Simulation summary

- Hf2CN (P4/mmm): LDA DOS within ~0.4 eV of E_F 0.213 states/eV per atom, VRH shear modulus G 215.4 GPa, VRH-averaged elastic modulus E 517.6 GPa, mixing energy relative to HfN and HfC in the Fm-3m structure -59.91 meV/atom, ν (Hill average) 0.202, longitudinal sound speed in the polycrystalline material 6.473 km/s
- Ti5Te4 (I4/m): LDA DOS within ~0.4 eV of E_F 0.876 states/eV per atom
- Ti3AlC (R-3m): r2SCAN+D3(BJ)-ATM DOS within ~0.4 eV of E_F 0.624 states/eV per atom
- Sr5Si2Se (P4/mmm): PBEsol DOS within ~0.4 eV of E_F 0.647 states/eV per atom
- ordered Hf0.5Zr0.5N (P-3m1), Mo_Hf, 1 in every 8 substituted: PBE DOS within ~0.4 eV of E_F 0.291 states/eV per atom
- Pt5InAs (P4/mmm), neutral In_As, 28-atom simulation cell: PBE DOS within ~0.4 eV of E_F 0.306 states/eV per atom
- nickel: PBE DOS within ~0.4 eV of E_F 1.534 states/eV per atom, electron spin polarization in an energy window around E_F -68.95 %, largest local spin magnetic moment μ_spin 0.657 μ_B [measured: ordered moment 0.62 μB (for Ni, neutron scattering)]
- HfRu2IrO8 (Immm), N_O (next to 1 Hf and 2 Ru), 1 in every 16 substituted: PBEsol DOS within ~0.4 eV of E_F 0.549 states/eV per atom
- SrAu5 (P6/mmm): PBEsol DOS within ~0.4 eV of E_F 0.358 states/eV per atom
- In2PSb (P3m1), S substituting for Sb, 11.1% S: PBEsol (remark: doubtful) DOS within ~0.4 eV of E_F 0.115 states/eV per atom
- Y2ScTl9 (P-3m1): PW91 DOS within ~0.4 eV of E_F 0.517 states/eV per atom
- ordered W0.5Mo0.5Al5 (P312), Pb_Al (site 3 of 5), 1 in every 30 substituted: LDA DOS within ~0.4 eV of E_F 0.203 states/eV per atom